Within PET-OMat-S (machine-learned potential), LaAuAl3 [I4mm] is found to have a mean atomic volume of 21 Å^3/atom.
Within PBEsol, Mg3CdF8 [Cmmm] (+4.5% uniaxial strain along [100]) is found to have a mean atomic volume of 12 Å^3/atom.
Within PBE+D3(BJ), Ge3Si8C3 [Cm] is found to have a mean atomic volume of 16 Å^3/atom.
Experimentally, unstrained K2GeF6 (P-3m1) has a volume of 14.13 Å³/atom (diffraction). Within PBEsol, trigonal potassium hexafluorogermanate (-0.75% uniaxial strain along [0001]) is found to have a mean atomic volume of 14 Å^3/atom.
In experiments on unstrained ZnO (P63mc), the volume is 11.90 Å³/atom (293 K, diffraction). Within PBEsol, B1 zinc oxide (-1% biaxial strain in the (001) plane) is found to have a mean atomic volume of 10 Å^3/atom.
ZrNbCN [R3m] was studied in PET-OMat-S (machine-learned potential), where its mean atomic volume equals 12 Å^3/atom.
Experimentally, unstrained AsF5 (P63/mmc) has a volume of 15.42 Å³/atom (diffraction). Within SevenNet-0+D3(BJ) (machine-learned potential), AsF5 [I4/m] (+0.8% biaxial strain in the (001) plane) is found to have a mean atomic volume of 14 Å^3/atom.
ordered Ta0.6Nb0.4N [Amm2] was studied in PET-OMAD-S (machine-learned potential), where its mean atomic volume equals 11 Å^3/atom.
RuCoIrSi6 [P3m1] was studied in PET-OMat-S (machine-learned potential), where its mean atomic volume equals 15 Å^3/atom.
BaPbHf2S6 [P4/mmm] was studied in PBEsol, where its mean atomic volume equals 24 Å^3/atom.
Within MACE-MPA-0 (machine-learned potential), ordered Sn0.25Si0.75 [R3m] is found to have a mean atomic volume of 24 Å^3/atom.
WRu2IrO8 [Imm2] (at 10 GPa) was studied in SevenNet-l3i5 (machine-learned potential), where its mean atomic volume equals 11 Å^3/atom.
Within PBEsol, HfZrW2Nb2 [Imm2] is found to have a mean atomic volume of 19 Å^3/atom.
Within SevenNet-l3i5 (machine-learned potential), ScInGa2O6 [R3] (+0.8% biaxial strain in the (0001) plane) is found to have a mean atomic volume of 11 Å^3/atom.
Within r2SCAN, HfTa2MoC4 [R3m] is found to have a mean atomic volume of 11 Å^3/atom.
Measurements on Co (Fm-3m) find a volume of 11.13 Å³/atom (291 K, diffraction). Co (cobalt) [Fm-3m] was studied in r2SCAN, where its mean atomic volume equals 11 Å^3/atom.
As measured, Fe3O4 (Fd-3m) has a volume of 10.50 Å³/atom (diffraction). Within PBEsol, magnetite (iron(II,III) oxide) [Fd-3m] is found to have a mean atomic volume of 10 Å^3/atom.
InLi3Se2 [Cmme] (at 1.5 GPa) was studied in PBEsol, where its mean atomic volume equals 23 Å^3/atom.
Mo2SSe2Te [P3m1] was studied in PBE+D3(BJ), where its mean atomic volume equals 20 Å^3/atom.
Within PET-MAD-S 1.6+D3(BJ) (machine-learned potential), In2Ga2SSe3 [P3m1] (-2% biaxial strain in the (0001) plane) is found to have a mean atomic volume of 25 Å^3/atom.
ordered Sn0.25Ge0.75O2 [Pmmm] (+3% biaxial strain in the (001) plane) was studied in PET-MAD-S 1.6 (machine-learned potential), where its mean atomic volume equals 11 Å^3/atom.
Within PBEsol, AuScSe2 [P3m1] (+1.2% biaxial strain in the (11-20) plane) is found to have a mean atomic volume of 25 Å^3/atom.
ordered W0.8Mo0.2 [R-3m] (-1% biaxial strain in the (0001) plane) was studied in PET-OMAD-S (machine-learned potential), where its mean atomic volume equals 15 Å^3/atom.
As measured, ZrMo2 (Fd-3m) has a volume of 18.20 Å³/atom (diffraction). cubic Laves phase ZrMo2 was studied in PBEsol, where its mean atomic volume equals 18 Å^3/atom.